formula	symmetry	theory	result	measured
cubic perovskite PbSnO<sub>3</sub>	Pm-3m, #221	HSE06@PBE	calculated E<sub>g</sub> (direct) 4.143 eV	PbSnO3 (Fd-3m): band gap 2.8 eV (powder, UV-vis diffuse reflectance)
MnPS<sub>3</sub>	C2/m, #12	DFT (LDA)	largest local magnetic moment (spin contribution) 3.994 μ_B	ordered moment 4.43 μB (monoclinic layered, antiferromagnetic, for Mn, neutron powder diffraction)